Compound & Space group & Case & Functional & Volume [Å³ per atom] & lab value \\
\hline
BiCsO$_3$ & Pm-3m, cubic & - & PBEsol & 16.3 & - \\
Ge$_3$C & P-4m2, tetragonal & -1% axial strain in the [100] direction & GFN1-xTB (tight binding) & 18.2 & - \\
AgInO & Pma2, orthorhombic & - & rev-vdW-DF2 & 19.1 & - \\
cubic GaN & - & - & PBE+D3(BJ) & 11.9 & GaN (P63mc): volume 11.52 Å³/atom (diffraction) \\
Bi$_2$In$_2$Cu$_3$Co$_3$ & Pmm2, orthorhombic & - & PET-OMat-S (machine-learned potential) & 17.7 & - \\
NiPdPtFe & Pmm2, orthorhombic & +1.2% (001) biaxial strain & MACE-MPA-0 (machine-learned potential) & 13.9 & - \\
Cd$_2$Hf & P6$_3$/mmc, hexagonal & - & PBEsol & 20.1 & - \\
V$_2$S$_5$ & Pmmn, orthorhombic & at 1.5 GPa & PBE & 24.5 & - \\
SiSn & P-3m1, trigonal & - & MACE-MPA-0 (machine-learned potential) & 27.3 & - \\
Sn$_2$CdMgO$_6$ & R3, rhombohedral & +3% axial strain in the [0001] direction & PET-OMAD-S+D3(BJ) (machine-learned potential) & 12.1 & - \\
Ga4TeSe3 & P2/m & - & PET-MAD-S 1.6+D3(BJ) (machine-learned potential) & 25.9 & - \\
Al3B5N8 & Pmm2 & at 4.5 GPa & rev-vdW-DF2 & 9.4 & - \\